C6H12K2MnN8O16 (P-1): theory against experiment

Volume: calculated: r2SCAN+U+rVV10 10.24 Å³/atom | measured: 10.67 Å³/atom (163 K, diffraction)